Relaxed structures from a DFT study of Ir on Mg's site in MgAl2O4 (Fd-3m)

They can include metastable forms and reference structures, such as a clean host or a free molecule. Learned potentials proposed many of the starting structures, and made any amorphous part.

A periodic cell (Al52IrMg25O104, charge +2, atomic moments summing to 0.9 μB), relaxed in r2SCAN:
182
Lattice="12.1271 4.0424 0 4.0424 0 12.1271 0 -12.1271 4.0424" pbc="T T T"
Mg 9.109 1.014 1.004
O 1.92 -2.153 1.903
O 10.003 -2.137 1.91
O 4.177 0.1 1.905
O 12.24 0.089 1.898
Al 2.032 -4.07 2.027
Al 8.092 -2.023 2.024
Al 6.099 -0.009 2.029
Al 12.148 1.955 2.003
O 3.934 -4.159 2.133
O 6.184 -1.909 2.131
O 7.997 -0.106 2.131
O 10.257 2.171 2.1
Mg 7.05 -5.042 3.026
Mg 3.041 -1.018 3.027
Mg 11.104 -1.004 3.026
O 6.16 -8.203 3.932
O 3.928 -5.956 3.936
O 2.131 -4.144 3.93
O 10.194 -4.129 3.932
O 7.981 -1.9 3.933
O 6.185 -0.098 3.928
O 12.042 2.168 3.89
Al 8.062 -8.085 4.033
Al 2.028 -6.043 4.041
O 11.924 -5.86 4.024
Al 4.047 -4.036 4.046
Al 6.07 -2.015 4.045
Al 8.097 0.008 4.039
Al 10.116 2.033 4.032
Al 10.005 -6.03 4.052
Al 12.095 -3.942 4.053
O 1.911 0.111 4.148
O 10.013 0.135 4.142
O 8.214 1.928 4.136
O 4.147 -10.245 4.152
O 1.887 -7.983 4.158
O 10.004 -7.947 4.154
O 8.156 -6.171 4.154
O 5.951 -3.924 4.156
O 4.156 -2.122 4.153
O 12.238 -2.095 4.156
Ir 1.014 -11.12 4.898
Mg 5.048 1.009 5.038
Mg 13.145 1.027 5.05
Mg 5.043 -7.079 5.054
Mg 9.076 -3.015 5.071
O 5.972 -10.22 5.943
O 8.176 -7.973 5.945
O 8.206 0.127 5.945
O 10.008 1.934 5.939
Al 4.106 -10.128 6.047
Al 10.042 -8.064 6.049
O 1.911 -6.155 5.951
O 9.973 -6.165 5.954
O 4.149 -3.922 5.956
O 12.228 -3.909 5.955
O 5.956 -2.122 5.956
O 2.084 -10.046 6.124
O 3.892 -8.238 6.143
O 12.065 -8.148 6.124
Al 2 -8.021 6.052
Al 8.051 -6.056 6.076
Al 6.055 -4.036 6.068
Al 4.049 -2.017 6.063
Al 12.119 -1.986 6.076
Al 2.029 -0.004 6.084
Al 10.112 0.018 6.063
O 6.154 -5.956 6.176
O 7.964 -4.153 6.178
O 2.136 -1.9 6.181
O 10.215 -1.895 6.169
O 3.934 -0.101 6.176
O 12.021 -0.088 6.173
Mg 7.073 -9.097 7.074
Mg 3.034 -5.036 7.075
Mg 11.107 -5.044 7.077
Mg 7.085 -1.002 7.058
O 3.895 -10.022 7.931
O 2.107 -8.235 7.934
O 10.253 -8.173 7.934
O 7.963 -5.964 7.976
O 6.165 -4.158 7.979
O 3.94 -1.897 7.988
O 12.019 -1.902 7.973
O 10.215 -0.1 7.973
Al 2.008 -10.122 8.138
Al 4.031 -8.097 8.07
Al 12.142 -8.073 8.14
Al 6.049 -6.07 8.081
Al 8.076 -4.045 8.086
Al 10.104 -2.013 8.082
Al 4.042 -0.005 8.077
Al 12.128 0.01 8.088
Al 14.15 2.018 8.091
O 5.931 -7.993 8.176
O 4.132 -6.195 8.179
O 12.241 -6.179 8.19
O 9.989 -3.927 8.192
O 8.187 -2.123 8.198
O 5.955 0.116 8.196
O 14.041 0.114 8.195
O 12.242 1.919 8.199
Mg 9.098 -7.079 9.088
Mg 5.054 -3.035 9.098
Mg 13.135 -3.037 9.082
Mg 9.099 1.012 9.097
O 4.135 -7.999 9.974
O 12.243 -7.975 10.01
O 5.937 -6.194 9.985
O 14.038 -6.179 10.008
O 8.189 -3.937 9.993
O 9.998 -2.13 9.993
Al 6.086 -0.017 10.047
O 12.241 0.111 9.995
O 14.04 1.906 9.997
Al 8.091 -10.098 10.096
Al 6.054 -8.095 10.093
Al 4.031 -6.08 10.095
Al 12.119 -6.058 10.124
Al 10.107 -4.045 10.102
Al 8.101 -2.038 10.099
Al 14.147 -0.009 10.1
O 4.175 0.129 10.069
Al 12.131 2.019 10.102
O 6.171 -10.001 10.204
O 7.969 -8.196 10.209
O 10.217 -5.959 10.209
O 3.935 -4.163 10.211
O 12.022 -4.157 10.211
O 6.174 -1.9 10.236
O 14.253 -1.923 10.209
O 7.966 -0.11 10.236
O 10.219 2.129 10.218
Mg 3.03 -9.096 11.121
Mg 11.118 -9.095 11.131
Mg 7.079 -5.085 11.094
Mg 11.144 -1.028 11.105
Mg 15.136 3.008 11.12
O 7.968 -9.999 12.02
O 6.164 -8.208 12.019
O 14.272 -8.187 12.039
O 3.929 -5.976 12.009
O 12.018 -5.957 12.021
O 10.219 -4.159 12.011
O 8 -1.937 12.011
O 14.266 -0.114 12.015
O 12.031 2.139 12.017
Al 6.073 -10.101 12.109
Al 8.086 -8.082 12.121
Al 10.103 -6.067 12.125
Al 4.04 -4.075 12.111
Al 12.126 -4.047 12.127
Al 6.098 -2.126 12.128
Al 14.148 -2.031 12.122
O 6.271 -0.206 12.103
Al 8.19 -0.037 12.131
Al 10.129 2.02 12.115
O 4.16 -10.22 12.244
O 9.994 -7.977 12.236
O 8.192 -6.179 12.234
O 5.957 -3.976 12.232
O 14.043 -3.946 12.247
O 4.179 -2.13 12.234
O 12.246 -2.141 12.241
O 10.038 0.105 12.235
Mg 5.053 -7.078 13.139
Mg 13.133 -7.071 13.146
Mg 9.117 -3.051 13.149
O 8.196 -7.974 14.032
O 9.994 -6.176 14.036
O 12.236 -3.938 14.041
O 5.94 -10.233 14.108
Al 4.029 -10.089 14.095
Al 10.105 -8.084 14.142
Al 8.091 -6.066 14.146
Al 14.134 -4.032 14.147
O 3.936 -8.208 14.284
O 12.017 -8.192 14.264
O 6.173 -5.966 14.265
O 14.273 -5.956 14.284
Mg 7.101 -9.07 15.163

A periodic cell (Al24IrMg11O48, charge -1, atomic moments summing to 1.8 μB), relaxed in r2SCAN:
84
Lattice="-8.0847 -4.0424 4.0424 -4.0424 4.0424 8.0847 -4.0424 8.0847 -4.0424" pbc="T T T"
Al -4.032 6.088 -2.036
Al -6.067 8.063 -2.012
O -5.958 6.14 -1.913
O -9.889 3.817 -0.236
O -4.14 6.15 -0.094
O -5.957 7.966 -0.087
Al -2.053 2.025 -0.019
Al -8.032 4.04 -0.036
Al -6.027 6.064 -0.012
O -3.945 1.903 0.104
O -6.137 4.135 0.103
O -7.881 5.95 0.101
Ir -10.883 5.263 0.799
Mg -7.036 1.014 0.991
Mg -7.069 9.108 0.972
O -3.97 0.074 1.933
O -10.196 1.908 1.88
O -2.154 1.901 1.899
O -7.952 4.165 1.89
O -6.139 5.947 1.915
Al -4.05 1.992 2.023
Al -6.042 4.047 2.002
Al -8.032 6.089 2.011
O -8.186 -0.081 2.086
O -5.95 2.149 2.118
O -4.141 3.923 2.113
O -8.152 8.016 2.122
O -12.319 3.858 2.193
O -9.886 6.29 2.237
Mg -9.118 3.072 2.979
Mg -5.032 7.092 3.001
Mg -5.178 -1.142 3.153
O -8.311 -1.823 3.824
O -10.017 -0.079 3.904
O -4.149 2.15 3.92
O -5.942 3.946 3.914
O -8.148 6.204 3.942
O -9.963 8.026 3.943
Al -8.085 0.044 4.01
Al -6.061 2.059 4.029
Al -12.115 4.045 4.006
Al -4.024 4.042 4.008
Al -8.064 8.106 4.032
O -6.169 0.208 4.141
O -7.986 1.956 4.132
O -10.191 4.171 4.146
O -11.985 5.964 4.139
Al -10.076 6.09 4.057
O -6.148 8.199 4.127
O -7.945 9.999 4.129
Mg -7.066 5.047 5.035
Mg -11.112 9.122 5.031
Mg -11.11 1.009 5.053
O -7.957 0.138 5.928
O -11.989 4.154 5.928
O -3.91 4.16 5.916
O -10.186 5.964 5.939
O -7.956 8.209 5.936
Al -8.073 2.048 6.042
O -6.161 1.963 5.956
Al -10.089 4.05 6.04
Al -12.103 6.06 6.033
Al -6.031 0.06 6.059
O -9.984 2.138 6.146
O -14.001 6.148 6.113
O -5.974 6.191 6.128
O -12.191 7.969 6.123
O -8.188 3.946 6.162
Mg -9.049 -1.048 7.01
Mg -5.011 3.079 7.096
Mg -9.068 7.087 7.051
O -8.188 2.132 7.94
O -9.992 3.933 7.943
O -12.183 6.149 7.935
Al -10.093 2.017 8.036
Al -14.117 6.038 8.049
O -10.194 0.088 8.132
O -12.013 1.907 8.147
Al -8.093 4.029 8.097
O -6.198 4.151 8.189
O -10.204 1.906 9.887
Al -10.069 -0.011 10.036
Al -12.123 2.036 10.052
Al -14.143 4.054 10.085

A periodic cell (Al52IrMg25O104, charge -3), relaxed in r2SCAN:
182
Lattice="12.1271 4.0424 0 4.0424 0 12.1271 0 -12.1271 4.0424" pbc="T T T"
Mg 9.073 1.042 0.983
O 1.901 -2.129 1.886
O 10.015 -2.148 1.92
O 4.163 0.095 1.911
O 12.229 0.129 1.899
Al 2.019 -4.01 1.987
Al 8.101 -2.026 2.013
Al 6.057 -0.008 2
Al 12.108 2.059 2.001
O 3.934 -4.128 2.089
O 6.192 -1.912 2.123
O 7.984 -0.117 2.119
O 10.166 2.079 2.168
Mg 7.069 -5.065 2.999
Mg 2.981 -0.974 2.985
Mg 11.126 -0.999 3.029
O 6.101 -8.208 3.928
O 3.973 -5.861 3.902
O 10.256 -4.247 3.948
O 2.146 -4.079 3.899
O 8.003 -1.919 3.93
O 6.191 -0.116 3.92
O 11.997 2.115 3.948
Al 10.037 -6.162 4.023
Al 4.064 -4.002 3.99
Al 6.081 -2.016 4.022
Al 8.097 -0.002 4.031
Al 10.101 2.018 4.041
Al 7.973 -8.124 4.085
O 8.124 -6.203 4.142
Al 2.041 -5.945 4.07
O 5.971 -3.91 4.116
O 4.155 -2.104 4.105
O 4.153 -10.235 4.155
O 9.759 -8.167 4.232
O 2.09 -7.716 4.213
Al 12.274 -4.111 4.182
O 12.256 -2.077 4.165
O 1.9 0.108 4.161
O 9.994 0.108 4.159
O 8.175 1.903 4.154
Ir 0.802 -10.338 4.845
Mg 4.998 -7.052 5.03
Mg 9.159 -3.064 5.042
Mg 5.071 0.994 5.049
Mg 13.133 1.028 5.04
O 4.164 -3.91 5.907
O 5.96 -2.127 5.915
O 8.19 0.117 5.938
O 5.944 -10.237 5.957
O 8.061 -7.983 6.002
O 9.877 -6.239 5.951
O 1.954 -6.002 5.986
Al 6.066 -4.031 6.041
Al 4.029 -2.029 6.012
O 9.975 1.921 5.952
Al 14.126 4.03 6.044
Al 4.047 -10.107 6.074
Al 10.052 -8.126 6.071
Al 2.039 -8.031 6.082
Al 8.034 -6.092 6.058
O 7.967 -4.152 6.143
O 12.303 -3.676 6.126
Al 12.174 -1.903 6.08
O 3.924 -0.13 6.12
Al 10.089 0.019 6.072
O 11.926 -8.251 6.209
O 3.975 -8.159 6.222
O 6.133 -5.93 6.164
O 2.119 -1.915 6.154
O 10.222 -1.867 6.165
O 12.001 -0.035 6.19
O 2.235 -9.937 6.287
Mg 11.306 -5.195 6.787
Mg 7.124 -1.059 7.032
Mg 7.012 -9.115 7.113
Mg 3.073 -4.967 7.113
O 3.93 -1.963 7.887
O 3.969 -9.982 8.019
O 2.167 -8.156 8.028
O 10.165 -8.215 8
Al 12.107 -8.077 8.038
O 7.938 -5.943 7.971
O 6.169 -4.127 7.955
Al 8.128 -4.057 8.046
O 12.019 -1.814 8.019
O 10.197 -0.081 7.975
Al 4.088 -0.049 7.992
Al 2.024 -10.095 8.103
Al 4.044 -8.069 8.106
Al 6.048 -6.032 8.087
O 10.051 -3.973 8.127
Al 10.138 -2.043 8.056
O 6.008 0.091 8.062
Al 12.107 0.051 8.109
Al 14.156 2.045 8.101
O 5.944 -7.942 8.221
O 12.236 -6.173 8.218
O 4.153 -6.135 8.217
O 8.236 -2.162 8.164
O 14.032 0.157 8.221
O 12.228 1.947 8.206
Mg 9.076 -7.055 9.074
Mg 5.033 -3.009 9.084
Mg 13.12 -3.007 9.074
Mg 9.058 1.029 9.079
O 4.247 -0.094 9.771
O 12.22 -7.982 9.992
O 4.149 -7.947 10.019
O 14.035 -6.183 10.007
O 5.947 -6.142 10.007
Al 10.134 -4.067 10.049
O 8.233 -3.96 9.959
O 10.025 -2.16 9.968
O 12.231 0.15 10.014
O 14.048 1.976 10.027
Al 8.075 -10.088 10.09
Al 6.056 -8.057 10.114
Al 12.116 -6.073 10.088
Al 4.033 -6.043 10.119
Al 8.112 -2.045 10.087
Al 6.086 -0.056 10.053
Al 14.144 0.056 10.124
Al 12.121 2.054 10.124
O 6.17 -9.973 10.183
O 7.96 -8.171 10.212
O 10.206 -5.964 10.207
O 12.031 -4.156 10.212
O 3.921 -4.136 10.217
O 6.232 -1.98 10.159
O 14.247 -1.881 10.216
O 8.012 -0.15 10.166
O 10.181 2.127 10.197
Mg 3.022 -9.096 11.116
Mg 11.093 -9.088 11.11
Mg 7.08 -5.022 11.108
Mg 11.108 -1.008 11.097
Mg 15.243 3.275 11.205
O 6.217 -0.184 11.922
O 7.971 -9.982 11.978
O 6.149 -8.192 12.006
O 14.259 -8.207 11.98
O 11.994 -5.965 11.998
O 3.93 -5.943 12.03
O 10.222 -4.158 11.998
O 8.008 -1.951 11.989
O 14.247 -0.104 12.023
O 11.918 2.091 12.014
Al 6.066 -10.136 12.081
Al 8.047 -8.086 12.148
Al 10.085 -6.066 12.115
Al 4.033 -4.009 12.126
Al 12.134 -4.048 12.121
Al 6.054 -1.996 12.098
Al 14.148 -2.016 12.124
Al 8.04 -0.016 12.113
Al 10.048 1.995 12.105
O 4.151 -10.255 12.174
O 9.961 -7.978 12.234
O 8.174 -6.17 12.228
O 5.942 -3.917 12.213
O 14.042 -3.907 12.218
O 4.135 -2.124 12.216
O 12.237 -2.119 12.228
O 9.976 0.083 12.225
Mg 13.086 -7.127 13.098
Mg 9.119 -3.029 13.119
Mg 5.043 -7.092 13.18
O 5.966 -10.293 13.92
O 9.967 -6.182 14.023
O 12.224 -3.914 14.028
Al 4.039 -10.205 14.087
O 8.121 -7.995 14.056
Al 8.052 -6.072 14.146
O 14.12 -5.908 14.116
Al 10.033 -8.104 14.151
O 6.16 -5.901 14.243
Al 14.173 -4.081 14.161
O 3.961 -8.288 14.287
O 11.949 -8.197 14.261
Mg 6.784 -9.238 15.345
O 15.637 -6.856 15.638

A periodic cell (Al52IrMg25O104, charge -3), relaxed in r2SCAN with forces of up to 0.16 eV/Å left:
182
Lattice="12.1271 4.0424 0 4.0424 0 12.1271 0 -12.1271 4.0424" pbc="T T T"
Mg 9.06 1.073 0.991
O 1.938 -2.198 1.88
O 9.957 -2.133 1.916
O 4.131 0.083 1.91
O 12.231 0.082 1.9
Al 2.028 -4.051 1.982
Al 8.069 -2.028 2.023
Al 6.027 -0.007 2.004
Al 12.147 1.973 2.031
O 3.932 -4.156 2.102
O 6.164 -1.921 2.126
O 7.956 -0.107 2.115
O 10.225 2.143 2.114
O 12.211 3.739 2.32
Mg 7.015 -5.054 3.013
Mg 2.929 -0.972 2.986
Mg 11.101 -1.018 3.015
O 0.641 -9.66 3.586
O 6.048 -8.217 3.909
O 3.947 -5.885 3.921
O 10.295 -4.205 3.948
O 2.13 -4.115 3.915
O 7.969 -1.928 3.935
O 6.168 -0.114 3.922
Al 4.029 -4.001 4.009
Al 12.207 -3.982 4.019
Al 6.038 -2.011 4.03
Al 8.081 -0.008 4.02
Al 10.11 2.028 4.009
O 11.991 2.051 3.994
O 4.096 -10.238 4.143
Al 7.907 -8.098 4.072
O 9.671 -8.112 4.127
O 8.082 -6.172 4.141
Al 2.046 -5.988 4.074
O 5.921 -3.904 4.134
O 4.113 -2.094 4.123
O 12.252 -2.078 4.146
O 9.978 0.102 4.129
O 8.186 1.907 4.119
O 2.048 -7.787 4.218
Al 10.099 -6.19 4.158
O 1.929 0.109 4.229
Ir 12.273 -6.967 4.94
Mg 4.976 -7.072 5.037
Mg 9.108 -3.1 5.042
Mg 5.031 0.985 5.047
Mg 13.146 0.995 5.086
O 5.892 -10.241 5.948
O 4.112 -3.896 5.936
O 5.913 -2.113 5.929
O 8.187 0.108 5.922
O 9.981 1.912 5.927
O 7.981 -7.987 5.959
Al 10.159 -8.021 5.988
O 1.91 -6.077 5.996
O 12.278 -3.848 5.95
Al 4 -2.004 6.048
Al 10.093 -0.002 6.045
Al 3.977 -10.122 6.063
Al 2.034 -8.067 6.084
O 9.678 -6.157 6.081
Al 7.914 -6.103 6.056
Al 6.011 -4.014 6.062
Al 12.139 -1.996 6.067
O 10.208 -1.913 6.143
O 2.163 -9.935 6.234
O 3.948 -8.171 6.221
O 6.053 -5.92 6.178
O 7.886 -4.13 6.158
O 2.103 -1.902 6.203
O 3.912 -0.111 6.178
O 11.998 -0.095 6.189
Mg 11.228 -5.262 6.82
Mg 7.098 -1.055 7.031
Mg 6.981 -9.124 7.095
Mg 3.027 -4.998 7.111
O 10.222 -8.198 7.948
O 3.934 -9.989 8.013
O 2.126 -8.165 8.018
O 7.857 -5.944 8
O 6.117 -4.124 7.971
Al 8.087 -4.069 8.044
Al 10.113 -2.07 8.048
O 3.904 -1.917 7.961
O 12.004 -1.888 7.98
O 10.191 -0.119 7.956
Al 2.001 -10.105 8.073
Al 4.014 -8.086 8.103
Al 12.14 -8.114 8.133
Al 5.995 -6.031 8.103
O 10.024 -3.992 8.124
Al 4.054 -0.011 8.067
Al 12.099 0.016 8.101
O 5.961 0.059 8.093
Al 14.132 2.053 8.137
O 5.91 -7.951 8.209
O 4.108 -6.151 8.222
O 12.233 -6.187 8.244
O 8.214 -2.167 8.157
O 14.014 0.143 8.228
O 12.212 1.924 8.212
Mg 9.086 -7.048 9.016
Mg 5.004 -3.017 9.102
Mg 13.1 -3.028 9.098
Mg 9.046 1.01 9.056
O 4.2 0.103 9.91
O 4.126 -7.959 10.013
O 12.22 -7.988 10.031
O 5.906 -6.153 10.01
O 14.021 -6.167 10.027
Al 10.114 -4.078 10.048
O 8.211 -3.959 9.954
O 10.015 -2.171 9.959
O 12.207 0.124 10.008
O 14.025 1.97 10.048
Al 8.089 -10.086 10.054
Al 6.047 -8.067 10.086
Al 14.135 -8.071 10.138
Al 3.995 -6.054 10.115
Al 12.12 -6.072 10.114
Al 8.095 -2.05 10.078
Al 6.091 -0.025 10.067
Al 14.118 0.051 10.139
Al 12.093 2.045 10.13
O 6.174 -9.991 10.152
O 7.963 -8.168 10.165
O 10.203 -5.978 10.213
O 12.008 -4.166 10.226
O 3.89 -4.148 10.212
O 6.196 -1.96 10.161
O 14.21 -1.894 10.228
O 8.011 -0.169 10.16
O 10.15 2.11 10.188
Mg 3.013 -9.083 11.126
Mg 11.082 -9.105 11.124
Mg 7.077 -5.045 11.082
Mg 11.083 -1.017 11.107
Mg 15.262 3.285 11.316
O 7.993 -9.995 11.925
O 6.216 -0.178 11.928
Al 6.09 -10.149 12.034
O 6.164 -8.198 11.964
O 14.244 -8.175 12.037
O 11.998 -5.978 12.041
O 3.894 -5.938 12.009
O 10.203 -4.174 12.006
O 7.99 -1.962 11.977
O 14.219 -0.106 12.038
O 11.879 2.087 12.012
Al 8.049 -8.093 12.109
Al 10.076 -6.079 12.119
Al 12.106 -4.062 12.133
Al 4.02 -4.034 12.115
Al 6.051 -2.011 12.095
Al 14.115 -2.019 12.135
Al 8.027 -0.023 12.113
Al 10.009 1.99 12.101
O 4.171 -10.217 12.177
O 9.943 -7.984 12.222
O 8.16 -6.18 12.22
O 5.938 -3.96 12.202
O 13.998 -3.936 12.236
O 4.151 -2.175 12.227
O 12.2 -2.143 12.242
O 9.943 0.077 12.228
Mg 5.078 -7.033 13.08
Mg 9.091 -3.039 13.12
Mg 13.129 -7.084 13.214
O 6.094 -10.285 13.834
O 8.102 -8.004 14.033
O 9.945 -6.191 14.022
Al 4.124 -10.091 14.078
O 3.895 -8.084 14.133
Al 10.011 -8.119 14.135
Al 8.052 -6.086 14.145
O 12.232 -3.953 14.051
O 11.904 -8.198 14.24
O 6.167 -5.93 14.249
Al 14.171 -4.068 14.163
O 14.334 -5.982 14.303
Mg 6.819 -9.201 15.251

A periodic cell (Al24IrMg11O48, charge -2, atomic moments summing to 0.9 μB), relaxed in r2SCAN with forces of up to 0.35 eV/Å left:
84
Lattice="-8.0847 -4.0424 4.0424 -4.0424 4.0424 8.0847 -4.0424 8.0847 -4.0424" pbc="T T T"
Al -4.064 6.02 -2.039
O -5.943 6.119 -1.952
Al -6.109 8.056 -1.993
O -9.93 3.926 -0.126
O -4.154 6.114 -0.098
O -5.97 7.924 -0.085
Al -2.003 2.023 0.009
Al -8.048 4.035 -0.021
O -7.801 5.891 -0.035
Al -6.013 6.01 -0.048
O -3.927 1.897 0.142
O -6.094 4.111 0.097
Mg -7.018 9.16 0.972
Mg -7.063 1.032 1.067
O -9.645 6.567 1.287
Ir -10.957 5.199 1.769
O -10.259 1.88 1.902
O -2.149 1.904 1.938
O -7.895 4.18 1.863
O -6.126 5.968 1.888
Al -8.017 6.11 1.899
O -3.964 0.089 1.975
Al -4.039 2.024 2.046
Al -6.023 4.075 1.988
O -8.255 -0.087 2.071
O -5.93 2.206 2.099
O -4.116 3.959 2.144
O -8.102 8.105 2.135
O -12.353 3.818 2.207
Mg -9.268 3.255 2.904
Mg -5.075 7.044 3.1
Mg -5.147 -1.076 3.25
O -8.274 6.142 3.808
O -10.056 7.9 3.792
O -8.264 -1.822 3.86
O -10.054 -0.088 3.902
O -4.161 2.171 3.936
O -5.943 4.004 3.914
Al -8.132 0.07 3.979
O -6.272 0.341 3.978
Al -6.131 2.14 3.991
Al -4.005 4.051 4.048
Al -10.205 5.925 4.004
Al -8.117 8.078 3.981
O -8.067 2.069 4.107
Al -12.153 3.978 4.134
O -6.213 8.18 4.151
O -8.007 9.992 4.153
O -12.144 5.875 4.286
O -10.272 4.003 4.377
Mg -7.151 5.058 5.011
Mg -11.105 9.041 5.018
Mg -11.076 1.037 5.079
Al -6.046 0.11 5.934
O -7.988 0.213 5.878
O -6.189 2.003 5.921
O -8.027 8.148 5.901
Al -8.112 2.082 6.033
O -3.918 4.156 5.95
O -10.231 5.937 5.97
Al -6.102 8.07 6.038
O -12.057 4.124 6.07
Al -12.149 6.036 6.122
O -6.012 6.162 6.136
Al -14.128 8.092 6.103
Al -10.14 4.028 6.17
O -8.209 3.968 6.226
O -14.051 6.181 6.218
O -12.202 7.935 6.159
O -10.001 2.121 6.261
Mg -8.957 -1.064 7.004
Mg -5.037 3.08 7.096
Mg -9.072 7.022 7.069
O -8.17 2.136 7.99
O -9.989 3.936 8.042
O -12.222 6.157 8.003
Al -10.071 1.997 8.136
Al -8.083 4.033 8.139
Al -14.168 6.093 8.101
O -10.163 0.082 8.202
O -11.99 1.902 8.221
O -6.189 4.152 8.226
O -10.2 1.912 10.017
Al -12.132 2.025 10.132

A periodic cell (Al24IrMg11O48, charge +4, net moment 1 μB), relaxed in HSE06 with forces of up to 0.18 eV/Å left:
84
Lattice="-8.0847 -4.0424 4.0424 -4.0424 4.0424 8.0847 -4.0424 8.0847 -4.0424" pbc="T T T"
Al -4.035 5.877 -2.018
O -5.892 6.199 -1.945
O -4.111 6.205 -0.159
O -5.897 7.993 -0.157
Al -2.152 2.009 0.004
O -10.039 4.036 0.023
Al -7.974 4.064 0.013
Al -6.027 6.073 -0.023
O -3.959 1.887 0.126
O -6.133 4.174 0.089
O -7.946 5.968 0.086
Mg -7.083 1.02 1.022
Ir -11.235 5.027 0.975
Mg -7.08 9.087 0.999
O -3.964 0.108 1.91
O -10.224 1.856 1.909
O -2.097 1.881 1.893
O -7.955 4.172 1.889
O -6.132 5.968 1.872
Al -2.153 -0.011 2.022
Al -4.069 2.024 2.031
Al -6.026 4.044 2.014
O -10.087 6.037 1.989
Al -7.976 6.048 1.983
O -5.963 2.147 2.128
O -4.133 3.919 2.102
O -12.089 3.969 2.112
O -8.256 7.921 2.095
O -8.179 -0.158 2.158
Mg -5.079 -1 3.026
Mg -9.108 3.067 3.019
Mg -5.036 7.039 3.025
O -9.951 -0.165 3.944
O -4.148 2.134 3.928
O -5.931 3.969 3.914
O -8.27 6.126 3.864
O -10.038 7.924 3.88
O -8.069 -1.92 3.989
Al -8.081 0.165 4.031
Al -6.057 2.078 4.023
Al -4.037 4.031 3.996
Al -8.114 8.017 4.015
O -7.978 1.981 4.145
O -6.194 0.137 4.153
Al -12.121 4.046 4.191
O -10.244 4.177 4.171
O -12.035 5.955 4.171
Al -10.141 6.059 4.17
O -6.193 8.103 4.152
O -7.973 9.956 4.164
Mg -11.091 1.008 5.048
Mg -7.08 5.049 5.039
Mg -11.131 9.091 5.053
O -7.971 0.127 5.924
O -6.188 1.963 5.937
O -7.973 8.091 5.94
Al -6.087 0.138 6.043
O -12.037 4.179 6.012
O -3.909 4.164 5.974
O -10.262 5.971 6.005
Al -8.098 2.079 6.063
Al -10.108 4.049 6.108
Al -12.161 6.082 6.108
Al -6.047 8.017 6.072
O -9.991 2.153 6.158
O -8.206 3.973 6.193
O -5.897 6.121 6.219
O -14.081 6.201 6.229
O -12.295 7.997 6.227
Mg -9.098 -0.993 7.057
Mg -5.057 3.022 7.059
Mg -9.104 7.036 7.106
O -8.189 2.137 7.971
O -10.016 3.926 7.992
O -12.307 6.22 8.019
O -11.998 1.89 8.147
Al -10.09 2.026 8.052
Al -8.123 4.031 8.087
Al -14.162 5.901 8.091
O -10.216 0.11 8.158
O -6.123 4.164 8.225
Al -10.118 -0.002 9.979
O -10.227 1.892 9.994
Al -12.112 2.011 9.953

A periodic cell (Al24IrMg11O48, charge +3), relaxed in HSE06:
84
Lattice="-8.0847 -4.0424 4.0424 -4.0424 4.0424 8.0847 -4.0424 8.0847 -4.0424" pbc="T T T"
Al -4.042 5.929 -2.027
O -5.911 6.198 -1.942
O -4.125 6.205 -0.16
O -5.918 7.988 -0.153
Al -2.134 2.008 0.001
O -10.005 3.991 -0.027
Al -7.981 4.052 0.002
Al -6.039 6.072 -0.02
O -3.962 1.89 0.117
O -6.138 4.169 0.093
O -7.963 5.957 0.093
Mg -7.087 1.009 1.022
Ir -11.178 5.009 0.95
Mg -7.081 9.087 1.003
O -3.963 0.108 1.904
O -10.225 1.88 1.902
O -2.122 1.89 1.896
O -7.971 4.167 1.889
O -6.144 5.959 1.879
Al -2.133 -0.005 2.015
Al -4.067 2.024 2.026
Al -6.04 4.041 2.017
O -10.083 6.096 2.045
Al -8.002 6.051 1.994
O -5.965 2.141 2.128
O -4.144 3.924 2.111
O -12.155 3.992 2.123
O -8.241 7.929 2.103
O -8.19 -0.157 2.156
Mg -5.068 -1.001 3.02
Mg -9.101 3.047 3.027
Mg -5.041 7.044 3.024
O -9.971 -0.157 3.938
O -4.155 2.131 3.93
O -5.944 3.951 3.921
O -8.251 6.136 3.877
O -10.025 7.929 3.886
O -8.133 -1.909 3.995
Al -8.087 0.114 4.041
Al -6.065 2.05 4.029
Al -4.047 4.03 4.009
Al -8.109 8.034 4.019
O -6.193 0.117 4.149
O -7.981 1.953 4.146
Al -12.126 4.052 4.146
Al -10.135 6.051 4.126
O -10.239 4.166 4.157
O -12.035 5.957 4.165
O -6.191 8.123 4.151
O -7.97 9.981 4.158
Mg -11.106 1.01 5.041
Mg -7.085 5.048 5.043
Mg -11.125 9.087 5.047
O -7.979 0.117 5.934
O -6.189 1.935 5.938
O -7.977 8.124 5.937
Al -6.088 0.085 6.039
O -12.035 4.169 5.99
O -3.915 4.16 5.985
O -10.248 5.959 5.984
Al -8.099 2.05 6.063
Al -10.111 4.041 6.088
Al -12.147 6.072 6.088
Al -6.058 8.035 6.07
O -10 2.141 6.163
O -8.207 3.951 6.184
O -5.92 6.133 6.208
O -14.07 6.198 6.217
O -12.281 7.988 6.21
Mg -9.108 -1.001 7.059
Mg -5.072 3.015 7.056
Mg -9.103 7.044 7.087
O -8.198 2.131 7.973
O -10.017 3.924 7.984
O -12.288 6.205 8.003
Al -10.102 2.024 8.061
Al -8.119 4.03 8.081
Al -14.155 5.929 8.086
O -10.224 0.108 8.164
O -12.01 1.89 8.165
O -6.143 4.16 8.213
Al -10.113 -0.005 9.995
O -10.232 1.891 10.006
Al -12.127 2.008 9.994
